{"formula": "Si3N4", "sg": "P-43m", "expt.": "Si3N4 (P63/m): volume 10.40 Å³/atom (295 K, diffraction)", "xc": "r2SCAN", "volume [Å³/atom]": 9.8}
{"formula": "monoclinic SnMoO4", "sg": "P2/c", "case": "without spin polarization", "xc": "r2SCAN", "volume [Å³/atom]": 15.5}